Formula; Space group; System; Method; Result; experiment
Hg₄Zn₄Se₅S₃; P1, #1; -; PBEsol; ΔHf -0.46 eV/atom; -
AlN; Fm-3m; -1.2% biaxial strain in the (001) plane; GLLB-SC; theoretical minimum direct band gap 8.092 eV; AlN (F-43m): smallest direct gap 5.93 eV (film, spectroscopic ellipsometry)
SrPdPt₂O₆; Cmmm, #65; biaxial ε∥ = +3%, (100) plane; SOGGA; theoretical energy gap 0.00 eV; -
ScGa₂Al₃; P4̄m2, #115; -; r2SCAN+SOC; D(E) averaged from about 0.2 eV below to about 0.2 eV above EF 0.439 states/eV per atom; -
4H-tin(IV) sulfide; -; uniaxially strained by -2.4% along [112̄0]; HSEsol; theoretical energy gap 1.89 eV; unstrained SnS2 (4-layer polytype, P63mc): band gap 2.22 eV (optical absorption)
AuZn₂Al₆; P6̄2m, #189; -; r2SCAN; room-temperature resistivity 15.1 μΩ cm; -
HfTiV₄Mn₆; I4/mmm, #139; -; PBEsol; "mixing enthalpy with respect to P4/mmm TiV₂Mn₃ and P4/mmm HfV₂Mn₃ 6.190 meV atom⁻¹; Poisson's ratio νH in the Hill approximation 0.303; polycrystalline P-wave velocity 6.497 km s⁻¹; transverse sound velocity vt of the polycrystalline aggregate 3.450 km s⁻¹; Debye characteristic temperature from elastic data 498.1 K"; -
K₃LuBr₆; C2/m, #12; at the lattice parameters of K₃LaBr₆; r2SCAN; "lowest zone-center optical phonon frequency (negative if imaginary) 16.23 cm-1; average ε∞ 2.541; zero-frequency electronic refractive index (directional average) 1.594"; -
LiHfPdIn; F4̄3m, #216; -; PBEsol; static εr 27.2; -
CsRbCdZnF6; F-43m; -; CAM-B3LYP; incompressibility 71 GPa; -
ScInAlN₃; P3m1, #156; uniaxially strained by -1.5% along [11̄00]; r2SCAN; "a-axis lattice constant 3.098 Å; lattice constant c 7.662 Å; ρ_calc 5.905 g/cm^3; nearest-neighbor distance averaged over all atoms 2.148 Å; shortest Al–X distance (X in the first shell) 2.074 Å; d_max from Al to its first coordination shell 2.145 Å"; -
Ba₃Mg₃Sb₂AsH₃; R3, #146; -; vdW-DF-C09; incompressibility 38 GPa; -
SrAg₂PbS₄; I4̄2m, #121; -; PET-MAD-S 1.6 (machine-learned potential); lowest zone-center optical phonon frequency (negative if imaginary) 52.22 cm-1; -
Ga₂ZnGeN₄; I4̄, #82; -; B1WC; theoretical minimum direct band gap 2.775 eV; Ga2ZnGeN4 (alloy, P63mc): band gap 3.02 eV
Rh8CoNi; P2/m; -; r2SCAN; net magnetization 0.38 Bohr magnetons per atom; -
RuB2; Pmmn; +1.5% shear strain between [001] and [100]; r2SCAN; "D(E) averaged from about 0.2 eV below to about 0.2 eV above EF 0.190 states/eV per atom; E_strain 0.703 meV atom⁻¹; shear stress 1.678 GPa"; -